First-principles data

HgBeZn2S2Se2 (space group P2), +4.5% shear strain between [001] and [010] / DD-RSH-CAM / calculated minimum direct energy gap: 2.464 eV
tetragonal CaGa2N4Si (space group I-42m, tetragonal) / AM05 / calculated minimum direct energy gap: 2.246 eV
monoclinic S2Sb (space group C2/m, monoclinic) / rVV10 / calculated minimum direct energy gap: 0.750 eV
rhombohedral AsGa2In3Sb4 (space group R3m, rhombohedral), -2.25% uniaxial strain along [0001] / HSE06 / calculated minimum direct energy gap: 0.241 eV / elastic strain energy: 4.648 meV per atom / uniaxial tensile stress (negative in compression): -2.156 GPa
Hf2ZrS4Se2 (space group P3m1) / HSE06+D3(BJ) / calculated minimum direct energy gap: 2.006 eV / directionally averaged hole effective mass (harmonic mean): 0.310 m_e
Cs2KNaOI2 (space group Immm), -1.2% biaxial strain in the (001) plane / vdW-DF-cx / calculated minimum direct energy gap: 1.677 eV
Ba3Lu4O9 (space group R-3) / PBEsol / calculated minimum direct energy gap: 3.404 eV; vs experimental value: Ba3Lu4O9 (R3): band gap 5.64 eV (powder, diffuse reflectance)
Mg2Cd3SeS4 (space group Cm) / HSE06 / calculated minimum direct energy gap: 2.743 eV